First-principles data

orthorhombic magnesium metasilicate perovskite, at a pressure of 2.5 GPa by RPBE → computed band gap 6.1 eV [measured: MgSiO3 (enstatite, Pbca) at ambient pressure: band gap = 8.8 eV (300 K, normal-incidence specular reflectance)]
hexagonal close-packed elemental ruthenium, at a pressure of 10 GPa by AM05 → computed band gap 0.0 eV [measured: Ru (hexagonal, P63/mmc) at ambient pressure: band gap = 0 eV (a metal, no gap)]
Co4Al3Fe intermetallic in P4/mmm by PW91 → computed band gap 0.0 eV
tetragonal SrHfO3 in I4/mcm by PBE0@PBE → computed band gap 6.6 eV [measured: SrHfO3 (cubic perovskite, Pm-3m): band gap = 6.1 eV]
ordered SnS1.5Se0.5 in Pmc21, +2.4% axial strain along [010] at fixed cross-section by HSE06@PBE → computed band gap 1.3 eV
PbCl2-type strontium difluoride by HSE06@PBE → computed band gap 9.1 eV
Mg2HfSnO6 in P4/mmm by r²SCAN+rVV10 → computed band gap 1.4 eV
Ba2TiSnO6 (barium titanium tin oxide) in P4/mmm, (100) plane strained biaxially by +2%, remaining dimensions unchanged by DFT-PBEsol → computed band gap 2.1 eV
In2SeS in P-6m2, +1% biaxial strain in the (0001) plane by DFT-HSE06 → computed band gap 1.2 eV
Li2MnO3 (lithium manganese oxide) in C2/m by DFT-PBEsol (remark: not the ground state) → computed band gap 0.2 eV
Te3O4 in Pmmm by DFT-HSE06 → computed band gap 0.3 eV
ordered Zr1.5Ti0.5N in Pm by WC → computed band gap 0.0 eV
WGeSi in C2/m, +2.4% biaxial strain in the (010) plane by LAK → computed band gap 0.0 eV
PtAuAg2Zn4 in Pmmm by revPBE → computed band gap 0.0 eV
ZnAl intermetallic in Pm-3m, keeping the ZnRh lattice by DFT-r2SCAN → computed band gap 0.0 eV
GeSc2Se4 in I-4m2 by B3PW91 → computed band gap 1.6 eV
Nb3Si4C5Ge2 in Cm by DFT-PBEsol → computed band gap 0.0 eV
TaNbTe5 (tantalum niobium telluride) in Pm by revPBE → computed band gap 0.0 eV
Cr2WHfN4 (chromium tungsten hafnium nitride) in P3m1, (0001)-plane biaxial strain: -3% by DFT-PBEsol (remark: doubtful) → computed band gap 0.0 eV
Pb2HfTiO6 in P4mm, +1.5% biaxial strain in the (001) plane by DFT (LDA) → computed band gap 2.3 eV
germanium(II) iodide (GeI2) in P42/mnm by DFT-HSE06 → computed band gap 1.7 eV [measured: GeI2 (P-3m1): band gap = 2.59 eV (optical measurement)]
La4N2Te3 in Pnnm by HSE06@PBE → computed band gap 1.3 eV
BaNi2GeAs in C2/m, ordered, space group C2/m, 44% unlike pairs by LAK → computed band gap 0.0 eV
Ca3PCl3 in Pm-3m, +3.6% shear strain between [110] and [001] by HSE06@PBE → computed band gap 2.8 eV